Computed values

When PaS3 [Pm-3m] is calculated with r2SCAN+rVV10, the mean atomic volume is 35 Å³ per atom.
When triclinic Al2BP3O12 [P1] is calculated with DFT (r2SCAN), the theoretical smallest direct gap is 6.85 eV.
When monoclinic CuZrTaS5 (copper zirconium tantalum sulfide) [P21/m] is calculated with hybrid DFT (HSE06), the theoretical band gap Eg is 0.8 eV.
When tetragonal zinc dichloride [I4/mcm] is calculated with rev-vdW-DF2, the theoretical band gap Eg is 4.0 eV.
We ran linear response in PBEsol on cubic intermetallic Li3Pb [Fm-3m] and found that its dimensionless e-ph coupling constant is 0.47.
We ran DFT (r2SCAN) on NaNO3 [P-62c] (remark: without LO-TO splitting) and found that its highest optical phonon frequency at Γ is 1409 1/cm. As measured, NaNO3 (R-3c) has a highest zone-centre phonon of 1384 cm⁻¹ (powder, film, micro-Raman).
When tetragonal BaAu2(SO4)4 [I422] is calculated with G₀W₀@r2SCAN (with r2SCAN's spin-orbit coupling added), the theoretical direct QP gap (G₀W₀+SOC) is 4.53 eV and the theoretical G0W0+SOC direct–fundamental gap difference is 0.03 eV.
When Li4MoO5 [I4] is calculated with at 0 K, r2SCAN, the max. clamped EO coefficient rij is 3.57 pm/V, the largest product of refractive index cubed and clamped Pockels coefficient is 27.6 pm/V and the maximum clamped electro-optic figure of merit n³r/ε (ε along the field) is 1.95 pm/V.
When Ac4Pb3 [I-43d] is calculated with r2SCAN+rVV10, the formation enthalpy is -0.8 eV atom⁻¹.
When ThCuSn [P-6m2] is calculated with DFT-PBEsol, the formation enthalpy is -0.5 eV atom⁻¹.
When FeNbN2 [P63/mmc] is calculated with DFT (r2SCAN), the maximum on-site magnetic moment is 3.59 μB, the volume magnetization μ0M is 0.00 T, the absolute DOS spin polarization at EF is 0.0 % and the FM stabilisation energy against the most favourable competing order is -63.9 meV per magnetic atom.
We ran DFT (r2SCAN) on tetragonal Ni4BeB4 (nickel beryllium boride) [P-4m2] (remark: the magnetic order is undecided) and found that its net magnetic moment μ is 0.0 μ_B/atom.
We ran DFT (r2SCAN) on orthorhombic Gd(CN2)F [Cmcm] and found that its mean atomic volume is 12 Å³ per atom.
When hexagonal Al4SiC4 is calculated with DFT (r2SCAN), the calculated density is 3.03 g/cc, the energy above the convex hull of competing phases is 149 meV atom⁻¹ and the cohesive energy (E_coh) is 5.59 eV atom⁻¹. In experiments on Al4SiC4 (P63mc), the density is 3.03 g/cm³ (hexagonal).
When orthorhombic LiPa3S8 (lithium protactinium sulfide) [Amm2] is calculated with r2SCAN+rVV10, the calculated density is 5.15 g/cc, the energy above the convex hull of competing phases is 103 meV atom⁻¹ and the cohesive energy (E_coh) is 5.55 eV atom⁻¹.
We ran DFT (r2SCAN) on AgO [Fm-3m] and found that its calculated density is 8.38 g/cc, its energy above the convex hull of competing phases is 113 meV atom⁻¹, its cohesive energy (E_coh) is 2.90 eV atom⁻¹ and its electronic density of states at the Fermi level N(EF) is 0.66 per eV per atom. When AgO (P21/c) is measured, the density is 7.5 g/cm³ (298 K).
We ran r2SCAN+rVV10 on triclinic Hf3Cl10 (hafnium chloride) [P-1] and found that its net magnetic moment μ is 0.0 μ_B/atom.
When monoclinic Li2Nd2Ti3O10 (lithium neodymium titanium oxide) [P21/c] is calculated with DFT (r2SCAN), the ε∞ is 4.95, the lowest zone-center optical phonon frequency is 23 1/cm, the highest optical phonon frequency for q → 0 including the nonanalytic term is 898 1/cm and the mean infrared-active phonon frequency is 85 1/cm.
When tetragonal BaCu2As4 (barium copper arsenide) [I4/mmm] is calculated with hybrid DFT (HSE06), the theoretical band gap Eg is 0.0 eV.
When Na2ZnS2 [Ibam] is calculated with DFT (r2SCAN), the calculated density is 2.79 g/cc, the energy above the convex hull of competing phases is 10 meV atom⁻¹ and the cohesive energy (E_coh) is 3.08 eV atom⁻¹.
When K3SbS4 [Cmc21] is calculated with r2SCAN+rVV10, the formation enthalpy is -1.1 eV atom⁻¹.
When monoclinic CuMnO2 is calculated with r2SCAN+U, the net magnetic moment μ is 0.0 μ_B/atom.
We ran DFT (r2SCAN) on triclinic ReCo2Al3Ge2 (rhenium cobalt aluminum germanide) [P-1] and found that its formation enthalpy is -0.2 eV atom⁻¹.
When tetragonal LaTc2Si2B [P4/mmm] is calculated with DFT (r2SCAN), the mean atomic volume is 16 Å³ per atom.